Calculated properties

vdW-DF-C09 gives CdCl2-type cobalt chloride (#166) (under uniaxial strain of +1.6% in the [112̄0] direction) (remark: without LO-TO splitting) a highest zone-center phonon frequency of 274 cm-1.
DFT-PBEsol gives orthorhombic ordered LiTa₀.₅Nb₀.₅O₃ (#38) (+1.5% (100) biaxial strain) (remark: doubtful) a mean electron effective mass of 2.73 m_e.
DFT-PBE predicts that cubic dicalcium silicide has a volume of 30.6 Å³/atom.
DFT-PBE predicts that hexagonal TaNb₅N₆ (#187) (+2.4% (0001) biaxial strain) has a strain normal to the (0001) plane of -1.210 %.
DFT-PBE gives HfZrO4 (P-4m2) a calculated band gap of 4.35 eV.
DFT-PBEsol gives Ag2CuSn (Pm) (+1.2% biaxial strain in the (001) plane) (remark: doubtful) an energy relative to the unstrained cell of 1.378 meV/atom.
rSCAN gives a sheet of AuAlSe2 (+0.75% biaxial strain in its plane) a calculated band gap of 0.87 eV.
SevenNet-0 (machine-learned potential) predicts that monoclinic rubidium fluorosulfite (#11) (+1% (001) biaxial strain) has a volume of 21.5 Å³/atom. Measurements on unstrained RbSO2F (P21/m) find a volume of 19.46 Å³/atom (diffraction).
DFT-PBEsol predicts that hexagonal NiCu (#187) (constrained to the NiPt lattice) (remark: doubtful) has a net magnetic moment of 0.08 μB/atom.
DFT-PBE predicts that orthorhombic TaSiCSn (#25) (pressure: 5 GPa) has a density of states within about 0.2 eV of the Fermi level of 0.541 states/eV per atom and a mean Fermi velocity of 3.843 10⁵ m/s.
DFT-PBEsol predicts that C54-titanium disilicide (+3% (001) biaxial strain) has a longest distance from Ti to its first shell of neighbours of 2.821 Å and a strain normal to the (001) plane of -0.879 %.
PBE+U gives orthorhombic Ag₂ZnMnF₇ (#74) a volume of 14.2 Å³/atom.
DFT-r2SCAN gives trigonal Mg₄As₂O₉ (#165) (constrained to the Mg₄Ta₂O₉ lattice) a calculated band gap of 3.07 eV.
DFT-PBE gives orthorhombic VW₃Ge₄Si₄ (#44) (pressure: 2.5 GPa) a lattice constant a of 4.603 Å, a lattice constant b of 9.207 Å, a lattice constant c of 8.046 Å, a density of 9.792 g/cm³, a mean distance to the nearest neighbour of 2.620 Å and a shortest distance from W to its first shell of neighbours of 2.629 Å.
DFT (LDA) predicts that trigonal Ge₂Sb₂S₅ (#164) has a mean electron effective mass of 0.20 m_e.
DFT-PBEsol gives tetragonal ordered Sn₀.₂Si₀.₈C (#82) a lowest optical phonon at the zone centre (negative if imaginary) of 224.1 cm⁻¹.
DFT-r2SCAN gives monoclinic In₃Cu₅O₄ (#5) a formation energy of -0.53 eV/atom.
DFT (LDA) predicts that Se (Pm-3m) (started as R-3m) has a volume of 21.3 Å³/atom. In experiments on Se (P21/c), the volume is 29.25 Å³/atom (150 K, diffraction).
r²SCAN+D3(BJ) gives rhombohedral BiInSe₂Te (#160) (remark: doubtful: it includes the strain energy of another functional's geometry) a formation energy of -0.43 eV/atom.
MACE-MPA-0 (machine-learned potential) gives cubic hafnium (#225) a bulk modulus of 110 GPa. Experiment gives Hf (hcp, P63/mmc) a bulk modulus of 109 GPa.
DFT-PBEsol gives orthorhombic InPbI₃ (#63) (remark: without LO-TO splitting) a highest zone-center phonon frequency of 106 cm-1.
PBE+D3(BJ) predicts that Ga2TeSe (P-6m2) (P-6m2 order with 5% unlike pairs) has a density of 5.272 g/cm³, a mean distance to the nearest neighbour of 2.517 Å, a lattice constant a of 3.934 Å and a lattice constant c of 32.53 Å.
DFT-PBE gives TmFe4Ge2 (P42/mnm) a lattice constant a of 7.165 Å and a lattice constant c of 3.810 Å.
DFT (LDA) predicts that tetragonal Sr₂ZrSnO₆ (#123) has a lowest optical phonon at the zone centre (negative if imaginary) of -163.3 cm⁻¹.
DFT (LDA) predicts that full-Heusler FeCo₂Ge has a lowest optical phonon at the zone centre (negative if imaginary) of 214.8 cm⁻¹.
DFT-PBE predicts that Nb2Ti2CN3 (Cmmm) (-0.75% uniaxial strain along [001]) has a density of states within about 0.2 eV of the Fermi level of 0.400 states/eV per atom, an energy relative to the unstrained cell of 0.787 meV/atom and a uniaxial stress, positive in tension of -3.007 GPa.
PET-OMat-S (machine-learned potential) gives VBiAl2O6 (R3) a bulk modulus of 164 GPa.
revTPSS gives monoclinic Hf₂Ta₃C₅ (#12) (remark: doubtful: it includes the strain energy of another functional's geometry) a formation energy of -0.92 eV/atom.
DFT-r2SCAN gives monoclinic Mg₂VFeO₅ (#5) a largest spin moment on one atom of 4.020 μB.
SevenNet-l3i5 (machine-learned potential) gives monoclinic PtPdGeSi (#6) a volume of 16.1 Å³/atom.
DFT-HSE06 gives Mg2HfTiO6 (P4/mmm) a calculated band gap of 2.08 eV.
rVV10 gives trigonal MgGe₂Br₆ (#164) (remark: without LO-TO splitting) a highest zone-center phonon frequency of 289 cm-1.